We ran DFT-PBE on HfNbO4 in P21 and found that its mean distance from Nb to its 7 nearest neighbours is 2.127 Å. We ran PBE+D3(BJ) on In2AlGaSSe3 in P3m1 (2 + 2 superlattice) and found that its volume is 26 Å³/atom. We ran MACE-MPA-0 (machine-learned potential) on ordered Mo0.5W0.5GeSi in Aem2 (2:2 superlattice) and found that its formation energy is -0.2 eV/atom. We ran DFT-PBE on HfZrAlAsTe2 in P-4m2 (2:2 superlattice) and found that its formation energy is -0.8 eV/atom. When IrNiCu2 in P3m1 is calculated with DFT-PBE, the density of states within about 0.4 eV of the Fermi level is 0.993 states/eV per atom, the spin polarisation near the Fermi level is -18.28 % and the largest spin moment on one atom is 0.531 μB. When a nanosheet of MoSeTe (two monolayers in the same orientation, tellurium above molybdenum) is calculated with HSE06@PBE, the calculated band gap is 1.2 eV. We ran GW (G₀W₀@PBE) on SnGeSeS in Pm (2 + 2 superlattice) and found that its calculated band gap is 0.9 eV. When ordered Zn0.5Cd0.5O in P-4m2 is calculated with WC, the volume is 14 Å³/atom. We ran PBE+D3 on a nanosheet of CuAl2S4 (bilayer, parallel stacking, S over S) and found that its density of states within about 0.2 eV of the Fermi level is 0.298 states/eV per atom and its binding energy of the two layers is 0.538 J/m². We ran DFT-PBEsol on Y2TlInO2Se2 in Pmm2 (1 + 1 superlattice) (remark: doubtful: the gap is so narrow that the bands may be inverted) and found that its mean electron effective mass is 0.36 m_e. When a nanosheet of SnSb2Se2Te2 is calculated with PBEsol+D3(BJ) (remark: doubtful), the ionization energy is 4.3 eV. Experimentally, Pd (Fm-3m) has a volume of 14.71 Å³/atom (diffraction). When face-centered cubic Pd is calculated with DFT-PBE, the volume is 15 Å³/atom. When ordered In0.25Al0.75As0.5P0.5 in Amm2 (1:1 superlattice) is calculated with DFT-r2SCAN, the hole mass (harmonic mean over directions) is 0.283 m_e. When ordered Hg0.5Mg0.25Zn0.25Se0.5Te0.5 in Pmm2 (1:1 superlattice) is calculated with PET-OMAD-S (machine-learned potential), the formation energy is -0.4 eV/atom. When a nanosheet of GaTe (double layer, interlayer rotation 180°, Te–Te eclipsed across the interface) is calculated with PBE+D3(BJ), the calculated band gap is 1.2 eV. When a nanosheet of InBiPBr (2L, θ = 180°, Bi atop P) is calculated with PBE+D3 (remark: doubtful), the density of states within about 0.2 eV of the Fermi level is 0.204 states/eV per atom.